cubic boron arsenide (space group F-43m, no. 216), ε_[001] = +1.6%, uniaxial; PBEsol on HSE06 bands + SOC; isotropically averaged electron mobility μe at 300 K: 1619 cm²/Vs; μe along the stress axis at 300 K: 2258 cm²/Vs; μn (⊥ stress, avg., 300 K): 1299 cm²/Vs; directionally averaged hole mobility at 300 K: 4301 cm²/Vs; hole mobility parallel to the applied stress at 300 K: 4460 cm²/Vs; average μh normal to the stress axis at 300 K: 4222 cm²/Vs
zinc-blende AlP (space group F-43m); PBEsol on HSE06 bands + SOC; isotropically averaged electron mobility μe at 300 K: 523.8 cm²/Vs; electron mobility μn (avg. in strained plane, T = 300 K): 523.8 cm²/Vs; μe at 300 K (⊥ strained plane): 523.8 cm²/Vs; directionally averaged hole mobility at 300 K: 97.01 cm²/Vs; mean in-plane hole mobility at 300 K (plane of strain): 97.01 cm²/Vs; μh (300 K, perpendicular to the strained plane): 97.01 cm²/Vs; vs experiment: electron mobility = 80 cm²/(V s) (295 K, Hall mobility)
cassiterite (tin dioxide), (001) in-plane biaxial strain of -3%; PBEsol on HSE06 bands + SOC; isotropically averaged electron mobility μe at 300 K: 290.3 cm²/Vs; electron mobility μn (avg. in strained plane, T = 300 K): 245.6 cm²/Vs; μe at 300 K (⊥ strained plane): 379.6 cm²/Vs; vs experiment: unstrained SnO2 (rutile, P42/mnm): electron mobility = 250 cm²/(V s)
silicon carbide (space group P-6m2, no. 187), (0001) in-plane biaxial strain of -1%; PBEsol on HSE06 bands + SOC; isotropically averaged electron mobility μe at 300 K: 194.3 cm²/Vs; electron mobility μn (avg. in strained plane, T = 300 K): 255.2 cm²/Vs; μe at 300 K (⊥ strained plane): 72.56 cm²/Vs; directionally averaged hole mobility at 300 K: 57.51 cm²/Vs; mean in-plane hole mobility at 300 K (plane of strain): 71.82 cm²/Vs; μh (300 K, perpendicular to the strained plane): 28.88 cm²/Vs; vs experiment: unstrained SiC (4H, P63mc): electron mobility = 1000 cm²/(V s); unstrained SiC (phase not stated): hole mobility = 40 cm²/(V s) (300 K, drift mobility, highest value obtained)
cubic sodium sulfide; PBEsol on HSE06 bands + SOC; isotropically averaged electron mobility μe at 300 K: 85.49 cm²/Vs; electron mobility μn (avg. in strained plane, T = 300 K): 85.49 cm²/Vs; μe at 300 K (⊥ strained plane): 85.49 cm²/Vs
rutile GeO2 (space group P42/mnm); PBEsol on HSE06 bands + SOC; isotropically averaged electron mobility μe at 300 K: 397.6 cm²/Vs; basal-plane electron mobility at 300 K: 348.6 cm²/Vs; c-axis electron mobility at 300 K: 495.5 cm²/Vs; electron mobility μn (avg. in strained plane, T = 300 K): 348.6 cm²/Vs; μe at 300 K (⊥ strained plane): 495.5 cm²/Vs
cubic boron nitride, (111) in-plane biaxial strain of -2%; PBEsol on HSE06 bands + SOC; isotropically averaged electron mobility μe at 300 K: 1457 cm²/Vs; electron mobility μn (avg. in strained plane, T = 300 K): 1535 cm²/Vs; μe at 300 K (⊥ strained plane): 1301 cm²/Vs; directionally averaged hole mobility at 300 K: 562.0 cm²/Vs; mean in-plane hole mobility at 300 K (plane of strain): 717.9 cm²/Vs; μh (300 K, perpendicular to the strained plane): 250.3 cm²/Vs; vs experiment: BN (cubic, F-43m): hole mobility = 500 cm²/(V s) (5e+18 carriers per cm³, Hall mobility, p-type); unstrained BN (cubic, F-43m): electron mobility = 200 cm²/(V s) (300 K)
cubic cadmium selenide (space group F-43m, no. 216); PBEsol on HSE06 bands + SOC; isotropically averaged electron mobility μe at 300 K: 750.9 cm²/Vs; directionally averaged hole mobility at 300 K: 50.04 cm²/Vs; vs experiment: electron mobility = 500 cm²/(V s) (β, single crystal, 300 K, largest measured, nearly pure), hole mobility = 10 cm²/(V s) (zincblende, intrinsic)
indium phosphide, (110) in-plane biaxial strain of +2%; PBEsol on HSE06 bands + SOC; isotropically averaged electron mobility μe at 300 K: 4033 cm²/Vs; electron mobility μn (avg. in strained plane, T = 300 K): 4069 cm²/Vs; μe at 300 K (⊥ strained plane): 3960 cm²/Vs; directionally averaged hole mobility at 300 K: 320.8 cm²/Vs; mean in-plane hole mobility at 300 K (plane of strain): 129.6 cm²/Vs; μh (300 K, perpendicular to the strained plane): 703.0 cm²/Vs; vs experiment: unstrained InP (cubic, F-43m): electron mobility = 4600 cm²/(V s) (300 K); unstrained InP (zincblende, F-43m): hole mobility = 0.015 m²/(V s) (298 K)
Cd1 Mg1 S1 Se1 (space group R3m, no. 160); PBEsol on HSE06 bands + SOC; isotropically averaged electron mobility μe at 300 K: 288.9 cm²/Vs; basal-plane electron mobility at 300 K: 289.3 cm²/Vs; c-axis electron mobility at 300 K: 288.1 cm²/Vs; directionally averaged hole mobility at 300 K: 19.83 cm²/Vs; μh,ab (300 K): 22.24 cm²/Vs; c-axis hole mobility at 300 K: 15.03 cm²/Vs
cadmium telluride; PBEsol on HSE06 bands + SOC; isotropically averaged electron mobility μe at 300 K: 1289 cm²/Vs; electron mobility μn (avg. in strained plane, T = 300 K): 1289 cm²/Vs; μe at 300 K (⊥ strained plane): 1289 cm²/Vs; directionally averaged hole mobility at 300 K: 102.3 cm²/Vs; mean in-plane hole mobility at 300 K (plane of strain): 102.3 cm²/Vs; μh (300 K, perpendicular to the strained plane): 102.3 cm²/Vs; vs experiment: electron mobility = 1050 cm²/(V s) (zincblende, 300 K, high purity), hole mobility = 100 cm²/(V s) (295 K)
indium nitride, (0001) in-plane biaxial strain of +4.5%; PBEsol on HSE06 bands + SOC; isotropically averaged electron mobility μe at 300 K: 5257 cm²/Vs; electron mobility μn (avg. in strained plane, T = 300 K): 5794 cm²/Vs; μe at 300 K (⊥ strained plane): 4183 cm²/Vs; directionally averaged hole mobility at 300 K: 83.60 cm²/Vs; mean in-plane hole mobility at 300 K (plane of strain): 46.83 cm²/Vs; μh (300 K, perpendicular to the strained plane): 157.1 cm²/Vs; vs experiment: InN (wurtzite, P63mc): electron mobility = 3200 cm²/(V s) (298 K, low doping); unstrained InN (wurtzite, P63mc): hole mobility = 30 cm²/(V s) (300 K)
zinc oxide; PBEsol on HSE06 bands + SOC; isotropically averaged electron mobility μe at 300 K: 302.4 cm²/Vs; basal-plane electron mobility at 300 K: 324.4 cm²/Vs; c-axis electron mobility at 300 K: 258.4 cm²/Vs; vs experiment: electron mobility = 200 cm²/(V s) (adamantine, 300 K, Hall mobility), electron mobility = 150 cm²/(V s) (wurtzite, single crystal, in the basal plane, 300 K, Hall mobility), electron mobility = 167 cm²/(V s) (hexagonal, single crystal, 9.3e+16 carriers per cm³, along c, Hall mobility, hydrothermal, n-type)
MgZnO2 (magnesium zinc oxide) (space group P-4m2, no. 115), (100) in-plane biaxial strain of +1.6%; PBEsol on HSE06 bands + SOC; isotropically averaged electron mobility μe at 300 K: 199.2 cm²/Vs; electron mobility μn (avg. in strained plane, T = 300 K): 205.0 cm²/Vs; μe at 300 K (⊥ strained plane): 187.7 cm²/Vs
MgGeN2 (space group P3m1); PBEsol on HSE06 bands + SOC; isotropically averaged electron mobility μe at 300 K: 579.0 cm²/Vs; basal-plane electron mobility at 300 K: 628.9 cm²/Vs; c-axis electron mobility at 300 K: 479.3 cm²/Vs; electron mobility μn (avg. in strained plane, T = 300 K): 628.9 cm²/Vs; μe at 300 K (⊥ strained plane): 479.3 cm²/Vs
rock-salt BaSe (space group Fm-3m), -1.5% biaxial strain in the (001) plane; PBEsol on HSE06 bands + SOC; isotropically averaged electron mobility μe at 300 K: 44.25 cm²/Vs; electron mobility μn (avg. in strained plane, T = 300 K): 44.52 cm²/Vs; μe at 300 K (⊥ strained plane): 43.70 cm²/Vs
cesium auride (space group Pm-3m, no. 221); PBEsol on HSE06 bands + SOC; isotropically averaged electron mobility μe at 300 K: 163.0 cm²/Vs; electron mobility μn (avg. in strained plane, T = 300 K): 163.0 cm²/Vs; μe at 300 K (⊥ strained plane): 163.0 cm²/Vs; directionally averaged hole mobility at 300 K: 379.7 cm²/Vs; mean in-plane hole mobility at 300 K (plane of strain): 379.7 cm²/Vs; μh (300 K, perpendicular to the strained plane): 379.7 cm²/Vs
gallium arsenide, ε_[110] = -2.4%, uniaxial; PBEsol on HSE06 bands + SOC; isotropically averaged electron mobility μe at 300 K: 8663 cm²/Vs; μe along the stress axis at 300 K: 8630 cm²/Vs; μn (⊥ stress, avg., 300 K): 8679 cm²/Vs; directionally averaged hole mobility at 300 K: 852.4 cm²/Vs; hole mobility parallel to the applied stress at 300 K: 1808 cm²/Vs; average μh normal to the stress axis at 300 K: 374.6 cm²/Vs; vs experiment: unstrained GaAs (ZnS type, F-43m): hole mobility = 420 cm²/(V s); unstrained GaAs (zinc blende, F-43m): electron mobility = 0.85 m²/(V s) (298 K)
rock-salt calcium sulfide (space group Fm-3m, no. 225), (001) in-plane biaxial strain of -1.5%; PBEsol on HSE06 bands + SOC; isotropically averaged electron mobility μe at 300 K: 92.42 cm²/Vs; electron mobility μn (avg. in strained plane, T = 300 K): 91.14 cm²/Vs; μe at 300 K (⊥ strained plane): 94.97 cm²/Vs; directionally averaged hole mobility at 300 K: 38.48 cm²/Vs; mean in-plane hole mobility at 300 K (plane of strain): 41.91 cm²/Vs; μh (300 K, perpendicular to the strained plane): 31.61 cm²/Vs
rock-salt SrTe (space group Fm-3m); PBEsol on HSE06 bands + SOC; isotropically averaged electron mobility μe at 300 K: 70.92 cm²/Vs; electron mobility μn (avg. in strained plane, T = 300 K): 70.92 cm²/Vs; μe at 300 K (⊥ strained plane): 70.92 cm²/Vs; directionally averaged hole mobility at 300 K: 52.57 cm²/Vs; mean in-plane hole mobility at 300 K (plane of strain): 52.57 cm²/Vs; μh (300 K, perpendicular to the strained plane): 52.57 cm²/Vs
antifluorite magnesium silicide, ε_[001] = +3%, uniaxial; PBEsol on HSE06 bands + SOC; isotropically averaged electron mobility μe at 300 K: 451.5 cm²/Vs; μe along the stress axis at 300 K: 528.5 cm²/Vs; μn (⊥ stress, avg., 300 K): 413.1 cm²/Vs; directionally averaged hole mobility at 300 K: 216.2 cm²/Vs; hole mobility parallel to the applied stress at 300 K: 193.0 cm²/Vs; average μh normal to the stress axis at 300 K: 227.8 cm²/Vs; vs experiment: unstrained Mg2Si (Fm-3m): electron mobility = 400 cm²/(V s) (298 K); unstrained Mg2Si (antifluorite, Fm-3m): hole mobility = 70 cm²/(V s) (298 K)
ScInN2 (scandium indium nitride) (space group R-3m, no. 166), [0001]–[1-100] shear strain: +5.4%; PBEsol on HSE06 bands + SOC (remark: doubtful); isotropically averaged electron mobility μe at 300 K: 129.0 cm²/Vs; directionally averaged hole mobility at 300 K: 130.2 cm²/Vs
zinc selenide, (001) in-plane biaxial strain of +0.75%; PBEsol on HSE06 bands + SOC; isotropically averaged electron mobility μe at 300 K: 788.0 cm²/Vs; electron mobility μn (avg. in strained plane, T = 300 K): 787.9 cm²/Vs; μe at 300 K (⊥ strained plane): 788.1 cm²/Vs; directionally averaged hole mobility at 300 K: 79.20 cm²/Vs; mean in-plane hole mobility at 300 K (plane of strain): 72.64 cm²/Vs; μh (300 K, perpendicular to the strained plane): 92.33 cm²/Vs; vs experiment: unstrained ZnSe (F-43m): electron mobility = 600 cm²/(V s) (295 K), hole mobility = 28 cm²/(V s) (298 K)
Al1 B1 N2 (space group Pm, no. 6), [010]–[100] shear strain: +1.8%; PBEsol on HSE06 bands + SOC; isotropically averaged electron mobility μe at 300 K: 142.4 cm²/Vs